- AgCuTi2 (P3m1): DFT (PBEsol) B0 118 GPa
- B2 RhAl (Pm-3m): DFT (PBEsol) B0 213 GPa
- MoSi3C4 (P3m1): DFT (PBEsol) B0 225 GPa
- rutile GeO2 (P42/mnm), -0.5% biaxial strain in the (001) plane: DFT (PBEsol) B0 239 GPa; vs measured: unstrained GeO2 (rutile, P42/mnm): bulk modulus 258 GPa (K' fixed at 7)
- HfNiGe (F-43m): PET-OMat-S (machine-learned potential) B0 142 GPa
- NiAs-type ScTe: DFT (PBEsol) B0 70 GPa
- Hf2CN (P4/mmm): PET-OMAD-S (machine-learned potential) B0 246 GPa
- CsCl (R-3m): PET-OMAD-S (machine-learned potential) B0 18 GPa; vs measured: CsCl (Pm-3m): bulk modulus 17.1 GPa (isothermal, static compression)
- CoCuAl2 (Fm-3m): DFT (PBEsol) B0 162 GPa
- Mg2Si (Fm-3m), under uniaxial strain of -1.5% in the [001] direction: DFT (PBEsol) B0 59 GPa; vs measured: unstrained Mg2Si (Fm-3m): bulk modulus 55 GPa
- beta-KBiS2: DFT (PBEsol) B0 42 GPa
- LiCu2Zn (Fm-3m): DFT (PBEsol) B0 97 GPa
- YPtP (F-43m): DFT (PBEsol) B0 121 GPa
- Ta3W3Al2 (R32): PET-OMAD-S (machine-learned potential) B0 205 GPa
- Y2ScInN4 (R-3m): PET-OMat-S (machine-learned potential) B0 163 GPa
- Li2ZnGe (F-43m): DFT (PBEsol) B0 55 GPa
- Ti3NbN4 (Pm-3m): GFN1-xTB (tight binding) B0 253 GPa
- HgZnS2 (P3m1): PET-OMAD-S (machine-learned potential) B0 65 GPa
- IrRh3 (Pm-3m): DFT (PBEsol) B0 322 GPa
- TaWC (P3m1): PET-MAD-S 1.6 (machine-learned potential) B0 292 GPa
- ZrTaAl2 (P4/mmm): DFT (PBEsol) B0 136 GPa
- Sc2NiPdSb2 (P-4m2): PET-OMAD-S (machine-learned potential) B0 104 GPa
- Ba2SrHg3 (P-3m1): PET-OMAD-S (machine-learned potential) B0 28 GPa
- ZnSe, under an applied pressure of 2 GPa: PET-OMAD-S (machine-learned potential) B0 71 GPa; vs measured: ZnSe (F-43m) at ambient pressure: bulk modulus 64 GPa